DFT results

ordered In0.5Ga0.5As (No. 26)
functional: r²SCAN
shear modulus of elasticity: 36 GPa
elastic modulus: 91 GPa

ordered Mg0.75Hg0.25SO4 (No. 115)
functional: a hybrid's calculation of manganese's light (HSE06 ΔSCF on r2SCAN+U's structure, scaled to measurement)
Mn²⁺ photoluminescence (PL) energy: 2.61 eV

La3Si6N11 (No. 100), (001)-oriented surface
functional: r²SCAN
remark: may be polar
surface energy: 2.06 J/m2

LiTlBa2Mg4W2O24P4 (No. 5)
functional: G₀W₀@r2SCAN
calculated G0W0 band gap: 4.15 eV

Ni6GeO8 (No. 225)
functional: r2SCAN+U
net spin moment: 0.00 μB per atom

Ta5Ge3 (No. 140), (211)-oriented surface
functional: r²SCAN
work function φ: 4.33 eV

BiZn3Cs3P2 (No. 63)
functional: LAK
calculated density: 4.82 g/cm3

BiLa2S (No. 166)
functional: r2SCAN+rVV10
K_0: 67 GPa

Ta3Cd4SbO14 (No. 166)
functional: HSE06
ΔE_f: -2.09 eV per atom

TiF4 (P1), (010) surface
functional: r2SCAN+U+rVV10
surface energy: 0.21 J/m2

Ba2SiTe4 (No. 11)
functional: HSE06
calculated E_g (direct): 1.82 eV
calculated SOC-corrected band gap: 1.60 eV

Ti14V8SiCH3Se42 (P3)
functional: r2SCAN+rVV10
energy of exfoliation: 13.1 meV/Å^2

PtPrSi (No. 109)
functional: r²SCAN
ΔE_f: -1.22 eV per atom

Na2Ta3N4 (P-3m1)
functional: r2SCAN+rVV10
ΔE_f: -0.93 eV per atom

SnAlGaInAu2 (No. 115)
functional: r²SCAN
net spin moment: 0.00 μB per atom

Mo2TaRuSc17O36 (No. 1)
functional: HSE06
calculated VBM–CBM gap: 2.10 eV